Simulation summary

Formula, Space group, System, measured, Functional, Result
InAuGeS4, "I-4, no. 82", in the AgInGeS4 lattice, -, B1WC, calculated smallest direct gap 2.070 eV
SnCa2O4, "I4/mmm, no. 139", -, SnCa2O4 (Pbam): band gap = 5.05 eV, OFR2, calculated smallest direct gap 3.452 eV
TeAsI, "P21/m, no. 11", -1.2% biaxial strain parallel to (100), -, GW (G0W0@r2SCAN), calculated smallest direct gap 1.447 eV
TlMgSbBr6, P312, at 0.5 GPa, -, HSE, calculated smallest direct gap 3.465 eV; hole mass (harmonic mean over directions) 1.597 m_e
C30H12O4, "P-1, no. 2", 6 GPa, "C30H12O4 (P-1): optical gap = 2.2 eV (film, UV-vis absorption onset)", rVV10, calculated smallest direct gap 1.152 eV
C12H12N2S2, "P-1, no. 2", 3 GPa, -, optPBE-vdW, calculated smallest direct gap 2.443 eV
NiRbCsH4, "I-4m2, no. 119", in the CsRbPdH4 lattice, -, HSE, calculated smallest direct gap 2.806 eV
MgHgTe2, Pmn21, +0.75% uniaxial strain along [010], -, vdW-DF2, calculated smallest direct gap 0.434 eV
B-Ta2O5, C2/c, -2% biaxial strain in the (100) plane, "unstrained Ta2O5 (Amm2): band gap = 4.0 eV (powder, diffuse reflectance)", evGW@r2SCAN, calculated smallest direct gap 5.418 eV
CdPbSTe, "R3m, no. 160", 0.5 GPa, -, r2SCAN+rVV10, calculated smallest direct gap 0.887 eV
Al4CdSb4Se, "R3m, no. 160", uniaxially strained by +1.2% along [11-20], -, TASK, calculated smallest direct gap 1.896 eV
Sn3HfS7Se, "R3m, no. 160", -, -, ωB97X, calculated smallest direct gap 5.912 eV
WS2, "P-6m2, no. 187", "(0001) biaxial strain, ε_∥ = +1.5%, ε_⊥ = 0", "unstrained WS2 (P63/mmc): smallest direct gap = 1.98 eV (300 K, A exciton transition energy, exciton binding not added)", LC-ωPBE, calculated smallest direct gap 6.018 eV
Al4CdAs2P2S, "Pm, no. 6", -, -, rMGGAC, calculated smallest direct gap 2.303 eV
gamma-TeO2, -, -, "TeO2 (alpha-TeO2 (paratellurite), P41212): smallest direct gap = 3.79 eV (powder, diffuse reflectance spectroscopy)", mBJ, calculated smallest direct gap 4.304 eV
C6H12N2Te4Sn, "C2/c, no. 15", -, -, HSE, calculated smallest direct gap 2.206 eV; hole mass (harmonic mean over directions) 0.906 m_e